## anti-Ruddlesden–Popper Ca$_4$Bi$_2$O
GW (G₀W₀@r2SCAN) results
calculated smallest valence-to-conduction band gap at the same k-point: 2.363 eV

## Ag$_2$CdSnTe$_4$ (I-42m)
HSE06 results
calculated smallest valence-to-conduction band gap at the same k-point: 0.614 eV
harmonic mean of the directional hole effective masses: 0.173 m_e

## TlGeSbCl6 (P312)
r²SCAN results
calculated smallest valence-to-conduction band gap at the same k-point: 2.812 eV

## Te$_4$Sb$_3$AsI$_4$ (Cm)
DSH results
calculated smallest valence-to-conduction band gap at the same k-point: 1.273 eV

## ordered CaSe$_{0.8}$Te$_{0.2}$ (Immm)
TASK results
calculated smallest valence-to-conduction band gap at the same k-point: 3.182 eV

## AgPbIrH6 (P3m1)
DD-r2SCANH results
calculated smallest valence-to-conduction band gap at the same k-point: 3.500 eV

## K$_2$TaBiO$_6$ (Fm-3m)
LDA results
calculated smallest valence-to-conduction band gap at the same k-point: 0.333 eV

## SrSc$_2$O$_4$ (P2$_1$/m)
r2SCAN0 results
calculated smallest valence-to-conduction band gap at the same k-point: 6.942 eV

## Ba4SbICl4 (Cm), +1.5% uniaxial strain along [010]
TPSSh results
calculated smallest valence-to-conduction band gap at the same k-point: 2.400 eV

## Ca$_2$InSbO$_6$ (C2/m), biaxially strained by -0.8% in the (100) plane
HSE06 results
calculated smallest valence-to-conduction band gap at the same k-point: 4.099 eV
experiment: unstrained Ca2InSbO6 (P21/c): band gap 4.5 eV (powder, diffuse reflectance)

## Rb2CaI3Cl (Immm)
EV93 results
calculated smallest valence-to-conduction band gap at the same k-point: 4.569 eV

## Sr$_2$AuO$_2$Br (R-3m)
PBEsol results
calculated smallest valence-to-conduction band gap at the same k-point: 2.492 eV

## Ba$_3$Sc$_2$Cu$_2$O$_5$Te$_2$ (I4/mmm)
LDA results
calculated smallest valence-to-conduction band gap at the same k-point: 1.115 eV

## Cu$_2$O (Pn-3m), (111) in-plane biaxial strain of +3%, no out-of-plane cell relaxation
HSE06 results
calculated smallest valence-to-conduction band gap at the same k-point: 1.868 eV
experiment: unstrained Cu2O (cuprite, Pn-3m): band gap 2.1 eV

## RbNaCdSe$_2$ (I-4m2)
HSE06 results
calculated smallest valence-to-conduction band gap at the same k-point: 2.047 eV

## RbMgTlF$_4$ (I4mm), using the KMgTlF$_4$ cell parameters
HSE06 results
calculated smallest valence-to-conduction band gap at the same k-point: 5.258 eV

## RbNaCa2P2 (P4mm, #99)
HSE06 results
calculated smallest valence-to-conduction band gap at the same k-point: 1.855 eV

## Na2GeN2 (I4/mmm), +0.75% biaxial strain in the (100) plane
HSEsol results
calculated smallest valence-to-conduction band gap at the same k-point: 1.572 eV
ΔE vs. the undeformed cell: 0.691 meV atom⁻¹
mean in-plane stress (negative in compression): 0.924 GPa

## In$_2$Al$_2$As$_3$P (Amm2)
HSE06 results
calculated smallest valence-to-conduction band gap at the same k-point: 1.662 eV

## GeSi$_{11}$ (P3m1)
HISS results
calculated smallest valence-to-conduction band gap at the same k-point: 1.910 eV

## PtS (P42/m), -3% uniaxial strain along [110]
HSE06 results
calculated smallest valence-to-conduction band gap at the same k-point: 1.248 eV
experiment: unstrained PtS (P42/mmc): band gap 0.64 eV (thermal gap)

## CdSn2I6 (C2/m), -0.5% uniaxial strain along [100]
LDA results
calculated smallest valence-to-conduction band gap at the same k-point: 1.913 eV

## MgHfN$_2$ (R-3m), [0001] axis strained uniaxially by -0.5%
DD-PBE0 results
calculated smallest valence-to-conduction band gap at the same k-point: 3.292 eV

## In3AlAs4 (R3m), on the lattice of In3AlP4
HISS results
calculated smallest valence-to-conduction band gap at the same k-point: 1.900 eV